{"formula": "SnSi2", "sg": "Pm", "xc": "PBEsol", "formation energy [eV/atom]": 0.13}
{"formula": "AuSO4", "sg": "I-4", "xc": "AM05", "formation energy [eV/atom]": -0.64}
{"formula": "RhRu7", "sg": "Fm-3m", "xc": "r²SCAN", "formation energy [eV/atom]": 0.10}
{"formula": "Ag2O", "sg": "R-3m", "measured": "Ag2O (Pn-3m): formation enthalpy -30.5 kJ/mol (298 K)", "xc": "SCAN", "remark": "doubtful: it includes the strain energy of another functional's geometry", "formation energy [eV/atom]": -0.05}
{"formula": "IrCu", "sg": "Pm-3m", "xc": "MS-B86bl", "formation energy [eV/atom]": 0.33}
{"formula": "Hf2Co3Fe", "sg": "R-3m", "xc": "SevenNet-l3i5 (machine-learned potential)", "formation energy [eV/atom]": -0.42}
{"formula": "Bi2SbGaTe6", "sg": "R3m", "xc": "rVV10", "formation energy [eV/atom]": -0.16}
{"formula": "FePt", "sg": "R-3m", "measured": "FePt (P4/mmm): formation enthalpy -45.9 kJ/mol (give or take 0.02)", "xc": "SCAN+rVV10", "formation energy [eV/atom]": -0.29}
{"formula": "Ti2Cr", "sg": "I4/mmm", "xc": "SCAN", "formation energy [eV/atom]": 0.06}
{"formula": "Sr3Y2MoO9", "sg": "P-3m1", "xc": "HSE06", "formation energy [eV/atom]": -2.96}
{"formula": "InB3N4", "sg": "Amm2", "xc": "HSE06", "remark": "doubtful: it includes the strain energy of another functional's geometry", "formation energy [eV/atom]": -0.37}
{"formula": "Ca2GeTe4", "sg": "P21/m", "xc": "PBEsol", "formation energy [eV/atom]": -0.82}